Task: estimate the HSE result for Cu2ZnSnS4 (I-4) (+3% uniaxial strain along [001], other dimensions held).
Answer: calculated smallest direct gap 1.384 eV, energy relative to the unstrained cell 5.396 meV/atom and uniaxial stress, positive in tension 2.817 GPa

Q: What does r²SCAN give for In₂K (Imma)?
A: The energy of formation is -0.3 eV per atom.

Q: What does SevenNet-0+D3(BJ) (machine-learned potential) give for antifluorite Mg₂Si (+2% biaxial (111) strain at constant perpendicular cell length) (remark: without LO-TO splitting)?
A: The top optical phonon is 240 cm⁻¹.
Measurements on unstrained Mg2Si (Fm-3m) find a highest zone-centre phonon of 267 cm⁻¹ (at 300 K).

Task: estimate the PET-OMat-S+D3(BJ) (machine-learned potential) result for PbHfO3 (R3m) (-2.25% biaxial strain in the (0001) plane, other dimensions held).
Answer: energy relative to the unstrained cell 17.04 meV/atom and mean in-plane stress, positive in tension -8.908 GPa

Q: What does GGA-PBEsol give for AuCu₂PS₄ (I4̄2m)?
A: The elastic constant C33 is 109.0 GPa, the elastic constant C44 is 6.02 GPa and the Poisson's ratio (Hill average) is 0.422.

Q: What does r²SCAN give for Cl₆Cs₂RbRh (Fm3̄m)?
A: The lowest optical phonon at the zone centre (negative if imaginary) is 10.27 cm⁻¹, the mean electronic relative permittivity is 2.916, the long-wavelength refractive index (mean over directions) is 1.708 and the birefringence (extraordinary less ordinary index) is 0.000.

Task: estimate the HISS+SOC result for AsGa₃Sb₂ (P3m1) (P = 6 GPa) (remark: doubtful).
Answer: calculated band gap 0.4 eV

Q: What does DFT-LDA give for CdPbSe₂ (R3̄m) (remark: doubtful: the gap is so narrow that the bands may be inverted)?
A: The mean electron mass is 0.19 electron masses.

Task: estimate the r²SCAN result for Al₂GaSb₃ (P3m1) (P = 8 GPa).
Answer: lowest optical phonon at the zone centre (negative if imaginary) 34.10 cm⁻¹, mean lattice thermal conductivity at 300 K 30.07 W/(m K), lattice thermal conductivity across the c axis at 300 K 30.39 W/(m K), lattice thermal conductivity along the c axis at 300 K 29.42 W/(m K) and mean lattice thermal conductivity at 300 K with a single isotope of each element 30.84 W/(m K)

Task: estimate the LDA+SOC result for Al₁₀MoNb (P312).
Answer: volume 15 Å³ per atom

Q: What does r²SCAN give for SrCu (Cmcm) (remark: without LO-TO splitting)?
A: The top optical phonon is 166 cm⁻¹.

Q: What does r2SCAN+D3(BJ) give for AuGaSe₄Si (I4̄) (remark: doubtful: it includes the strain energy of another functional's geometry)?
A: The energy of formation is -0.4 eV per atom.

Q: What does r²SCAN give for Sc2AlN3 (I4/mmm) (+2.25% uniaxial strain along [001], other dimensions held) (remark: without LO-TO splitting)?
A: The top optical phonon is 704 cm⁻¹.

Q: What does r²SCAN give for CuGeLu (P6₃mc)?
A: The density is 9.763 g/cm³, the mean distance to the nearest neighbour is 2.588 Å, the lattice constant a is 4.198 Å, the lattice constant c is 6.934 Å and the mean distance from the Ge site to its 10 nearest neighbours is 2.829 Å.

Q: What does GGA-PBEsol give for Ga₂GeNi₃ (P3̄m1)?
A: The density of states within about 0.2 eV of the Fermi level is 0.343 states/eV per atom, the shear modulus (Hill average) is 39.70 GPa, the Young's modulus (Hill average) is 110.5 GPa, the elastic constant C11 is 236.3 GPa, the elastic constant C12 is 143.5 GPa and the elastic constant C13 is 127.2 GPa.

Q: What does r²SCAN give for KNbO3 (Amm2) (+2.4% biaxial strain in the (001) plane)?
A: The longest distance from K to its first shell of neighbours is 2.939 Å and the strain normal to the (001) plane is -1.302 %.

Q: What does r2SCAN+rVV10 give for GeS₂Se₂Zr (P3̄m1)?
A: The volume is 23 Å³ per atom.

Q: What does vdW-DF2 give for Cl₆F₂HLa₃ (Cm) (remark: doubtful)?
A: The hole mass (harmonic mean over directions) is 4.657 m_e.

Q: What does HSE give for TaMoW2 (P2/m)?
A: The energy of formation is -0.1 eV per atom.

Task: estimate the r²SCAN result for Al₃Co₂Nb₃ (P6̄2m) (lattice parameters set to Nb₃Co₂In₃ values).
Answer: lowest optical phonon at the zone centre (negative if imaginary) 112.2 cm⁻¹

Task: estimate the GGA-PBEsol result for GeHfN₄Sn₂ (Cm) (+3% strain applied along the [010] axis).
Answer: energy relative to the unstrained cell 6.926 meV/atom and uniaxial stress, positive in tension 4.814 GPa

Task: estimate the PET-OMat-S (machine-learned potential) result for AlAsIn₂Sb₂ (I4̄m2) ((001) in-plane biaxial strain of +1.5%).
Answer: volume 32 Å³ per atom

Q: What does PET-MAD-S 1.6 (machine-learned potential) give for AlBaGa₂Zn (I4̄m2)?
A: The elastic constant C44 is 50.13 GPa, the Poisson's ratio (Hill average) is 0.206, the longitudinal speed of sound in a polycrystal is 4.272 km/s, the transverse speed of sound in a polycrystal is 2.600 km/s and the elastic Debye temperature is 304.4 K.

Q: What does r²SCAN give for CdMg₂S₂Se₄Zn₃ (P1) ((100) in-plane biaxial strain of -1.5%)?
A: The volume is 23 Å³ per atom.